- Eu1 S4 Y3 [Pmmm]: r²SCAN incompressibility 88 GPa
- full-Heusler LuPd2Pb: r²SCAN incompressibility 111 GPa
- B4 Cr1 Nb1 [P6/mmm], without spin polarization: r²SCAN incompressibility 300 GPa
- Ag1 La1 [Pnma]: r²SCAN incompressibility 53 GPa [expt.: Ag1 La1 (Pm-3m): bulk modulus 48.9 GPa (270 K, from measured elastic constants)]
- LiBeAs [P63/mmc]: r²SCAN+rVV10 incompressibility 53 GPa
- Al1 K1 Ni2 O6 [P1]: r²SCAN+rVV10 incompressibility 79 GPa
- Ca1 Os1 Si1 [P4/nmm]: r²SCAN incompressibility 72 GPa
- Ca2 Ni1 Si2 [C2/m]: r²SCAN incompressibility 60 GPa
- B2 Ca1 Rh2 [Fddd]: r²SCAN incompressibility 162 GPa
- N2 Nb1 Sc1 [P63/mmc]: GGA-PBE incompressibility 263 GPa
- CaInGe [P63/mmc]: r²SCAN incompressibility 47 GPa
- AcBr3 (actinium tribromide) [P63/m]: r²SCAN incompressibility 27 GPa